Computed values

HSE06@PBE gives cubic perovskite PbSnO3 [Pm-3m] a calculated bandgap energy of 3.38 eV. In the lab, PbSnO3 (Fd-3m) shows a band gap of 2.8 eV (powder, UV-vis diffuse reflectance).

DFT-HSE06 predicts that Ag₃Br₂Cl₂Cu [No. 166] (at 1 GPa) has a calculated bandgap energy of 1.77 eV.

PBE+D3(BJ) predicts that AlBrCuI₃ [No. 8] has a calculated bandgap energy of 0.60 eV.

DFT-r2SCAN gives Mg₃NiO₄ [No. 221] a calculated bandgap energy of 2.76 eV.

DFT-PBEsol gives dialuminum triselenide [No. 146] (+2.25% biaxial strain in the (0001) plane, other dimensions held) a calculated bandgap energy of 0.84 eV. Measurements on unstrained Al2Se3 (defect wurtzite, P63mc) find a band gap of 3.1 eV (300 K).

DFT-PBE predicts that Co₂Zr [No. 227] (+0.5% biaxial strain in the (001) plane) has a calculated bandgap energy of 0.00 eV.

GLLB-SC predicts that BaSnHf2O6 [Pmm2] (+0.8% biaxial strain in the (001) plane) has a calculated bandgap energy of 5.05 eV.

HSE06@PBE predicts that hexagonal boron nitride has a calculated bandgap energy of 4.81 eV. Measurements on BN (P63/mmc) find a band gap of 6.0 eV (hexagonal).

HSE03 predicts that a two-dimensional (2D) nanosheet of PtS₂Se₂W has a calculated bandgap energy of 0.00 eV.

PBE+D3 gives Janus SnSSe [P3m1] a calculated bandgap energy of 0.85 eV. Measurements on SnSSe (alloy, P-3m1) find a band gap of 1.59 eV (nanostructure, diffuse reflectance).

HSE06@PBE gives caesium lead bromide [No. 140] a calculated bandgap energy of 2.26 eV.

DFT-PBEsol predicts that C₃NV₄ [No. 221] (on the lattice of Ti4C3N) has a calculated bandgap energy of 0.00 eV.

DFT-r2SCAN gives CsMn₂P₂ [No. 139] (spins ferromagnetic) a calculated bandgap energy of 0.00 eV.

BLYP predicts that In5N2P3 [Cm] (-1% biaxial strain in the (11-20) plane) has a calculated bandgap energy of 0.00 eV.

PBE+D3 gives Na2ZnBr4 [Pnma] (+1.6% biaxial strain in the (001) plane, other dimensions held) a calculated bandgap energy of 3.78 eV.

GW (G0W0@PBE) predicts that Al₂As₃Ga [No. 156] (-1.6% uniaxial strain along [1-100]) has a calculated bandgap energy of 1.70 eV.

DFT-r2SCAN gives Ge₆O₈Si [No. 186] a calculated bandgap energy of 3.11 eV.

GW (G0W0@PBE) gives GaAlN2O8 [C2] a calculated bandgap energy of 6.99 eV.

HSE06@PBE gives β-cristobalite silicon(IV) oxide [No. 122] a calculated bandgap energy of 7.54 eV. Experiment gives SiO2 (phase not stated) a band gap of 9.0 eV (300 K).

DFT-r2SCAN predicts that a two-dimensional (2D) nanosheet of PtS₄Se₂Sn₂ (-1.6% biaxial strain in its plane) has a calculated bandgap energy of 1.65 eV.

DFT-PBEsol predicts that CO₈Si₂Sn [No. 156] (at 3 GPa) has a calculated bandgap energy of 2.90 eV.

r2SCAN0 gives Al₂GaInO₆ [No. 187] (on the lattice of Sc2InGaO6) a calculated bandgap energy of 4.02 eV.

HSE06@PBE gives ordered Cd₀.₅Zn₀.₅Te [No. 160] (-2.4% biaxial strain in the (0001) plane) a calculated bandgap energy of 1.34 eV.

GLLB-SC gives ordered Sn₀.₅Si₀.₅O₂ [No. 113] (on the lattice of SnGeO4) a calculated bandgap energy of 2.84 eV.